{"formula": "Rb2AuH5", "sg": "I4mm", "case": "+3.6% biaxial strain in the (001) plane", "xc": "WC", "remark": "without LO-TO splitting", "highest zone-center phonon [cm⁻¹]": 2039}
{"formula": "Ta4SiC2Sb", "sg": "P-6m2", "xc": "SevenNet-l3i5 (machine-learned potential)", "volume [Å³ per atom]": 15.0}
{"formula": "Mo3TiC2Sn2", "sg": "P3m1", "case": "in the unit cell of Nb3TiC2Sn2", "xc": "DFT-PBEsol", "phonon-limited resistivity at 300 K [μΩ cm]": 37.5}
{"formula": "Pt2NaS3", "sg": "R-3m", "xc": "PET-OMAD-S+D3(BJ) (machine-learned potential)", "formation energy [eV per atom]": -0.68}
{"formula": "Al2GaN3", "sg": "I-4m2", "case": "uniaxial strain ∥ [100]: +2.4%, transverse dimensions constant", "xc": "vdW-DF3-opt2", "calculated band gap [eV]": 2.95, "experiment": "Al2GaN3 (alloy, P63mc): band gap 4.87 eV (film, optical transmittance and reflectance)"}
{"formula": "NaLi3Cl4", "sg": "Imm2", "xc": "DFT-HSE06", "calculated band gap [eV]": 6.57}
{"formula": "AlCu2Ta", "sg": "P4/mmm", "xc": "PET-OMAD-S (machine-learned potential)", "volume [Å³ per atom]": 13.6}
{"formula": "Al2Co2Si", "sg": "P-3m1", "case": "+2% [0001] uniaxial strain", "xc": "DFT-HSE06", "remark": "without LO-TO splitting", "highest zone-center phonon [cm⁻¹]": 392}
{"formula": "PbSTe", "sg": "P63mc", "case": "in the unit cell of SnSTe", "xc": "rev-vdW-DF2", "remark": "without LO-TO splitting", "highest zone-center phonon [cm⁻¹]": 197}
{"formula": "ZrSr4Ba2O8", "sg": "I4/mmm", "xc": "rigid-ion Morse (force field)", "shear modulus (Hill average) [GPa]": 35.34, "Young's modulus (Hill average) [GPa]": 89.55, "highest zone-centre vibration of the computed cell [cm⁻¹]": 667.9, "energy of mixing from Sr6ZrO8 and Ba6ZrO8 in the Fm-3m structure [meV/atom]": 27.08, "Poisson's ratio (Hill average)": 0.267, "longitudinal speed of sound in a polycrystal [km/s]": 4.746}
{"formula": "Al2InP2As", "sg": "I-4m2", "xc": "DFT (LDA)", "volume [Å³ per atom]": 22.3}
{"formula": "W2P3", "sg": "P-6m2", "xc": "DFT-PBEsol", "density of states within about 0.2 eV of the Fermi level [states/eV per atom]": 0.242, "shear modulus (Hill average) [GPa]": 97.91, "Young's modulus (Hill average) [GPa]": 251.3, "elastic constant C11 [GPa]": 281.8, "elastic constant C12 [GPa]": 85.81, "elastic constant C13 [GPa]": 160.6}